crystal & space group & system & theory & result & experiment \\
\hline
Nb$_{3}$VC$_{3}$Si & P3m1, no. 156 & uniaxially strained by -2% along [1$\bar{1}$00] & DFT-r2SCAN & unit-cell edge length a 3.092 Å; lattice constant c 22.72 Å; calculated density 6.870 g/cm³; mean distance to the closest neighbouring atom 2.206 Å; shortest center-to-vertex distance in the C coordination polyhedron 2.024 Å; distance from carbon to the furthest atom in its first coordination sphere 2.249 Å & - \\
YAl$_{3}$N$_{4}$ & P$\bar{4}$3m, no. 215 & pressure: 4 GPa & DFT-PBEsol & unit-cell edge length a 4.563 Å; calculated density 3.948 g/cm³; mean distance to the closest neighbouring atom 1.953 Å; mean distance between the yttrium site and the 4 closest atoms 2.154 Å & - \\
YScIn2N4 & R-3m & - & DFT-PBEsol & unit-cell edge length a 3.331 Å; lattice constant c 31.55 Å; calculated density 6.896 g/cm³; mean distance to the closest neighbouring atom 2.318 Å & - \\
Mg2ZnO3 & P-3m1 & -1.2% uniaxial strain along [0001] & DFT-PBE & unit-cell edge length a 3.036 Å; lattice constant c 7.306 Å; calculated density 4.613 g/cm³; mean distance to the closest neighbouring atom 2.123 Å; shortest center-to-vertex distance in the Zn coordination polyhedron 2.161 Å; distance from zinc to the furthest atom in its first coordination sphere 2.161 Å & - \\
Co3NiSi4 & R3 & - & DFT (LDA) & unit-cell edge length a 6.178 Å; lattice constant c 7.603 Å; calculated density 6.895 g/cm³; mean distance to the closest neighbouring atom 2.293 Å; shortest center-to-vertex distance in the Ni coordination polyhedron 2.313 Å; distance from nickel to the furthest atom in its first coordination sphere 2.692 Å & - \\
K$_{4}$Ag$_{2}$AsBi & Amm2, no. 38 & - & DFT-PBEsol & unit-cell edge length a 6.137 Å; unit cell dimension b 10.29 Å; lattice constant c 8.087 Å; calculated density 4.267 g/cm³; mean distance to the closest neighbouring atom 3.013 Å; shortest center-to-vertex distance in the Ag coordination polyhedron 2.524 Å & - \\
orthorhombic CaLaAuSi₃ & #38 & under biaxial strain of -2.25% in the (001) plane & DFT-r2SCAN & unit-cell edge length a 4.151 Å; unit cell dimension b 8.570 Å; lattice constant c 14.40 Å; calculated density 5.968 g/cm³; mean distance to the closest neighbouring atom 2.635 Å; shortest center-to-vertex distance in the La coordination polyhedron 3.143 Å & - \\
Hf2ZrNbO8 & Pmm2 & - & DFT-PBEsol & unit-cell edge length a 3.556 Å; unit cell dimension b 3.556 Å; lattice constant c 10.19 Å; calculated density 8.622 g/cm³; mean distance to the closest neighbouring atom 2.057 Å & - \\
Zr$_{2}$N & P4$_{2}$/mnm, no. 136 & - & DFT-PBEsol & unit-cell edge length a 5.371 Å; lattice constant c 3.275 Å; calculated density 6.905 g/cm³; mean distance to the closest neighbouring atom 2.250 Å; shortest center-to-vertex distance in the N coordination polyhedron 2.250 Å; distance from nitrogen to the furthest atom in its first coordination sphere 2.253 Å & - \\
MgBe2N2 & P-3m1 & - & DFT-r2SCAN & unit-cell edge length a 2.939 Å; lattice constant c 5.060 Å; calculated density 3.085 g/cm³; mean distance to the closest neighbouring atom 1.851 Å & a = 2.955, c = 5.088 Å (diffraction) \\
Tl4PbTe3 & I4/mcm & +1.5% biaxial strain in the (001) plane & DFT-r2SCAN & unit-cell edge length a 9.095 Å; lattice constant c 13.15 Å; calculated density 8.595 g/cm³; mean distance to the closest neighbouring atom 3.219 Å; shortest center-to-vertex distance in the Tl coordination polyhedron 3.197 Å; distance from thallium to the furthest atom in its first coordination sphere 3.757 Å & unstrained Tl4PbTe3 (tetragonal, I4/mcm): a = 8.84, c = 13.06 Å, density 9.161 g/cm³ (calculated from measured lattice parameters, X-ray) \\
SnGeO$_{4}$ & Pmn2$_{1}$, no. 31 & uniaxially strained by +1.5% along [100] & DFT-PBEsol & unit-cell edge length a 3.112 Å; unit cell dimension b 9.185 Å; lattice constant c 4.551 Å; calculated density 6.519 g/cm³; mean distance to the closest neighbouring atom 1.941 Å; shortest center-to-vertex distance in the Ge coordination polyhedron 1.873 Å & - \\